Computed values

We ran WC on ordered Sc₀.₅Al₀.₅N (space group P6̄m2) (shear strain of +4.5% between the [11̄00] and [0001] directions) and found that its calculated bandgap is 1.64 eV.
When In₂CuAsS₂ (space group I4̄m2) is calculated with PBEsol, the ΔH_f is -0.38 eV atom⁻¹.
When PtRu₃ (space group P6̄m2) (ε_biax = -1% in the (0001) plane) is calculated with PET-MAD-S 1.6 (machine-learned potential), the cell volume per atom is 13.8 Å^3/atom.
We ran PBEsol on PtCo₆Mn (space group P4/mmm) and found that its calculated bandgap is 0.00 eV.
When AlIn₅As₂Sb₄ (space group P3m1) is calculated with PBEsol, the cell volume per atom is 32.0 Å^3/atom.
When GeZn₆O₇ (space group C2/m) is calculated with MACE-MPA-0 (machine-learned potential), the frequency of the lowest Γ-point optical mode (negative values denote imaginary frequencies) is -162.7 cm-1.
When Mg₉ScLu₂ (space group P3̄m1) is calculated with PBEsol+SOC, the electronic DOS in a window of about ±0.4 eV centered on the Fermi energy is 0.806 states/eV per atom.
We ran PET-MAD-S 1.6 (machine-learned potential) on LaPt₂GeSn (space group Pmm2) and found that its frequency of the lowest Γ-point optical mode (negative values denote imaginary frequencies) is -39.26 cm-1.
When Al₂GaIn₃N₆ (space group P3m1) (uniaxial strain ∥ [0001]: -2%) is calculated with PBEsol, the a is 3.350 Å, the cell parameter along the c axis is 16.01 Å, the mass per unit volume is 5.893 g/cc, the average nearest-neighbor distance is 1.983 Å, the shortest bond length from Ga to its first coordination sphere is 1.936 Å and the longest Ga bond length in the first coordination shell is 2.011 Å.
We ran PBE on Ga₇AsSb₆ (space group R3m) (remark: doubtful) and found that its electronic DOS in a window of about ±0.4 eV centered on the Fermi energy is 0.049 states/eV per atom.
We ran r2SCAN on InAu₂ (space group P6₃/mmc) and found that its cell volume per atom is 19.1 Å^3/atom.
We ran SevenNet-l3i5 (machine-learned potential) on MgCd3Zn2O6 (space group Cm) and found that its arithmetic mean of the Voigt and Reuss shear moduli is 26.90 GPa and its Hill Young's modulus E_H is 74.35 GPa.
We ran PBE on NbBiN₂Cl₂ (space group Cmmm) and found that its cell volume per atom is 19.2 Å^3/atom.
We ran PBEsol on WTaGe₂Si₂ (space group C2/m) (ε_biax = +3% in the (010) plane) and found that its longest Si bond length in the first coordination shell is 2.827 Å and its perpendicular strain ε_⊥ along the (010) normal is -2.401 %.
When SnZrPb₂O₆ (space group Pmm2) (uniaxial strain ∥ [100]: +0.75%) is calculated with PBE, the E_strained − E_unstrained is 0.409 meV per atom and the tension-positive uniaxial stress is 1.363 GPa.
When GeSi₂ (space group Imma) is calculated with GFN1-xTB (tight binding), the frequency of the lowest Γ-point optical mode (negative values denote imaginary frequencies) is 87.42 cm-1.
We ran LDA on Sn4Se5S3 (space group Cm) (+3% uniaxial strain along [001]) and found that its m_h* (harmonic average over directions) is 0.979 m₀.
When Co (space group Fm3̄m) is calculated with LDA (remark: doubtful), the c44 is 185.7 GPa, the isotropic Poisson ratio (VRH) is 0.299, the polycrystalline longitudinal sound velocity is 6.867 km s⁻¹, the transverse sound velocity v_t of the polycrystalline aggregate is 3.675 km s⁻¹ and the Debye temperature derived from elastic moduli is 566.9 K. Experiment gives it a C44 of 92 GPa (298 K), a Poisson's ratio of 0.337 (β (fcc), 298 K) and a Debye temperature of 410 K (cubic). Experiment gives Co (P63/mmc) a longitudinal speed of sound of 5.73 km/s (298 K) and a transverse speed of sound of 3.04 km/s (polycrystal).
When face-centered cubic Ni is calculated with SevenNet-l3i5 (machine-learned potential), the cell volume per atom is 10.8 Å^3/atom. In experiments on Ni (Fm-3m), the volume is 10.94 Å³/atom (293 K, diffraction).
We ran r2SCAN+rVV10 on ordered GeSe₀.₅Te₀.₅ (space group Pmn2₁) (shear strain of +2.25% between the [001] and [010] directions) and found that its m_h* (harmonic average over directions) is 0.204 m₀, its E_strained − E_unstrained is 0.556 meV per atom and its shear stress σ_s is 0.287 GPa.
We ran PBEsol on Na₅RbS₆ (space group Amm2) (ε_biax = +3% in the (010) plane) and found that its effective mass of electrons is 0.38 m₀.
We ran r2SCAN on ZnO (space group F-43m) and found that its cell volume per atom is 11.9 Å^3/atom. Experimentally, ZnO (P63mc) has a volume of 11.90 Å³/atom (293 K, diffraction).
We ran PBE on spinel-type NiLiO₂ and found that its ΔH_f is -1.29 eV atom⁻¹. In the lab, NiLiO2 (R-3m) shows a formation enthalpy of -593.2 kJ/mol (powder, 298 K, high-temperature oxide melt drop solution calorimetry).
We ran PBE+U on titanite-type MnSi₂O₅ and found that its a is 6.480 Å, its unit-cell edge length b is 8.226 Å, its cell parameter along the c axis is 6.677 Å and its angle β between the conventional lattice vectors a and c is 115.0 °. Experiment gives it a = 6.332, b = 8.161, c = 6.583 Å (single crystal, 293 K, single-crystal X-ray diffraction, on the paper's own axes).
We ran PET-MAD-S 1.6 (machine-learned potential) on SnMgLi₂Ge₂ (space group R3m) and found that its cell volume per atom is 21.1 Å^3/atom.
We ran LDA on CdI2-type MgI₂ (space group P3̄m1) (ε_biax = +1.6% in the (0001) plane) and found that its calculated bandgap is 3.17 eV.
We ran GFN1-xTB (tight binding) on willemite-II Si₃N₄ (ε_biax = -4.5% in the (110) plane) and found that its calculated E_g^dir is 4.584 eV. Experimentally, unstrained Si3N4 (c (cubic), Fd-3m) has a band gap of 4.8 eV.
We ran revPBE on Ni₃Pd₂RuSi₃ (space group Amm2) (ε_biax = -1.5% in the (001) plane) and found that its electronic DOS in a window of about ±0.2 eV centered on the Fermi energy is 0.483 states/eV per atom, its E_strained − E_unstrained is 4.560 meV per atom and its half-trace of the in-plane stress tensor (compression negative) is -3.883 GPa.
When B₂NP (space group P3m1) ([11̄00] axis strained by +1%, remaining dimensions unchanged) is calculated with GFN1-xTB (tight binding), the frequency of the lowest Γ-point optical mode (negative values denote imaginary frequencies) is 266.9 cm-1.
We ran WC on HfTaN₂ (space group P4/mmm) (remark: doubtful) and found that its electronic DOS in a window of about ±0.2 eV centered on the Fermi energy is 0.357 states/eV per atom.
When HfZr3Se8 (space group P-3m1) (+1% biaxial strain in the (0001) plane) is calculated with LDA, the calculated bandgap is 0.00 eV.
When ordered In₀.₅Ga₀.₅As (space group R3̄m) (ε_biax = +1.6% in the (0001) plane) is calculated with PET-OMat-S (machine-learned potential), the cell volume per atom is 21.9 Å^3/atom.